Computed values

β-quartz germanium(IV) oxide (P6222, No. 180) was studied in MS2 (remark: doubtful: it includes the strain energy of another functional's geometry), where its ΔHf equals -1.52 eV/atom. Measurements on GeO2 (phase not stated) find a formation enthalpy of -580 kJ/mol, or -2.004 eV/atom (298 K).

Within DFT-PBEsol, FeCo8S8 (Fm-3m) is found to have a ΔHf of -0.61 eV/atom.

In3Al3SbP2As3 (P31m) was studied in DFT-PBE, where its ΔHf equals -0.31 eV/atom.

Co2Ni (P-3m1) was studied in SevenNet-0 (machine-learned potential), where its ΔHf equals 0.00 eV/atom.

epsilon-AuSn2 was studied in DFT-PBEsol, where its ΔHf equals -0.18 eV/atom. Experimentally, it has a formation enthalpy of -42.61 kJ/mol (solution calorimetry).

D022 titanium trialuminide was studied in RPBE (remark: doubtful: it includes the strain energy of another functional's geometry), where its ΔHf equals -0.38 eV/atom. In the lab, TiAl3 (I4/mmm) shows a formation enthalpy of -148 kJ/mol (at 298 K, by direct reaction calorimetry).

orthorhombic MgO3Zn2 (Imm2, No. 44) was studied in DFT (r2SCAN), where its ΔHf equals -2.07 eV/atom.

A sheet of CdSnS2 (R3m) (1 layer) was studied in PET-OMat-S+D3(BJ) (machine-learned potential), where its ΔHf equals -0.32 eV/atom.